monoclinic indium(II) selenide, nanosheet, number of layers: 3 by r²SCAN+D4 => electron affinity 3.92 eV; vs experiment: InSe (layered, R3m): electron affinity = 4.45 eV (few layers)
As2Si3O9 (P6_3/m, hexagonal), nanosheet, 1 monolayer by LDA => ionization energy 6.76 eV
Sn (P63/mmc), (0001) surface, 3.8 Å film, hydrogen-capped by r²SCAN => ionization energy 5.06 eV
CV2 (Pbcn), (010) surface, 8.5 Å film by LDA => density of states within about 0.2 eV of the Fermi level 0.816 states/eV per atom
BAlN2(11-20) surface (P3m1, trigonal), 4.3 Å thin film by HSE => theoretical smallest direct gap 3.143 eV
Nb2TaSb (Ama2, orthorhombic) by LAK => density of states within about 0.4 eV of the Fermi level 0.478 states/eV per atom, energy of mixing from Nb3Sb and Ta3Sb in the Pm-3n structure 2.389 meV/atom
AlAgCu2 (P2/m), Au substituting for Ag, 25% Au by GGA-PBEsol => density of states within about 0.4 eV of the Fermi level 0.271 states/eV per atom
Ge2TeSe (Pm) by HSE (remark: doubtful) => theoretical band gap 0.18 eV
InCsSe3(010) surface (P2_1/c, monoclinic), 11.8 Å thin film by LDA (remark: doubtful: it includes the strain energy of another functional's geometry) => surface energy 0.18 J/m²
fct PtCo(110) surface, 5.6 Å thin film by GGA-PBE => magnetic moment 1.20 μB per atom
trinickel silicide (Ni3Si) (Pm-3m, cubic), (111) facet, 4.0 Å thin film by GGA-PBE => work function 4.95 eV
Zn3MgS4(11-20) surface (P3m1, trigonal), 9.6 Å thin film by HSE06@PBE => theoretical band gap 3.93 eV; vs experiment: Zn0.75Mg0.25S (alloy, P63mc): band gap = 3.95 eV (film, 300 K, optical transmission)
NiFe2Co3(110) surface (Pmm2, orthorhombic), 4.0 Å thin film by PET-OMat-S (machine-learned potential) => surface energy 2.06 J/m²
tungsten mononitride (WN) (P6_3mc, hexagonal) by r²SCAN => density of states within about 0.4 eV of the Fermi level 0.635 states/eV per atom
Ga2InScO6 (R3, rhombohedral), substitutional Pb impurity at the In site, site fraction 1/4 by GGA-PBEsol => lattice constant a 5.218 Å, lattice constant c 14.09 Å, mean distance from the doped site to its 6 nearest neighbours 2.341 Å, change in volume per atom 1.394 %
ScGaN2 (R-3m), S substituting for N, 1 in 14 by GGA-PBEsol (remark: doubtful: it includes the strain energy of another functional's geometry) => substitution energy 1.97 eV
Be2Zn3CdTe6 (P1) by GGA-PBEsol => mean distance from Cd to its 4 nearest neighbours 2.771 Å
wurtzite aluminum monophosphide(10-10) surface, 10.1 Å thin film by GGA-PBE => electron affinity 3.86 eV
HfO2 (P42/nmc), (100) surface, 8.9 Å film by CHGNet 0.3.0 (machine-learned potential) => surface energy 1.16 J/m²
cubic calcium titanium trioxide (Pm-3m, cubic) by optB88-vdW => bulk modulus 184 GPa; vs experiment: CaTiO3 (GdFeO3-type perovskite, Pnma): bulk modulus = 171 GPa (isothermal, from high-pressure compression)
InAl3P2Sb2 (Cm, monoclinic) by PET-MAD-S 1.6 (machine-learned potential) => formation energy -0.38 eV per atom
NiFe (R-3m) by GGA-PBEsol => magnetic moment 1.53 μB per atom; vs experiment: NiFe (alloy, Fm-3m): saturation moment per atom = 1.64 μB (magnetic induction)
W3TaS4Se4 (P3m1, trigonal), substitutional Sb impurity at the W site (site 1 of 3), site fraction 1/9 by PBE+D3(BJ) => lattice constant a 3.291 Å, lattice constant c 24.75 Å, mean distance from the doped site to its 6 nearest neighbours 2.721 Å, change in volume per atom 2.156 %
ZrO2 (P42/nmc), P substituting for O, 1 in 16 by GGA-PBEsol => net spin moment of the cell 1 μB, largest spin moment on one atom 0.250 μB